{"formula": "PAsO4", "sg": "Pnma", "xc": "HSE06@PBE", "computed energy band gap [eV]": 6.5}
{"formula": "spinel CdIn2O4", "sg": "Fd-3m", "xc": "mBJ", "computed energy band gap [eV]": 3.1}
{"formula": "(0001) hcp Cu surface", "case": "film 12.5 angstroms in thickness", "xc": "SCAN", "computed energy band gap [eV]": 0.0, "measured": "bulk Cu (Fm-3m): band gap = 0 eV (a metal, no gap)"}
{"formula": "Bi2Te3 (bismuth telluride)", "sg": "R-3m, #166", "xc": "HSE06+D3(BJ)", "computed energy band gap [eV]": 0.6, "measured": "band gap = 0.15 eV (300 K)"}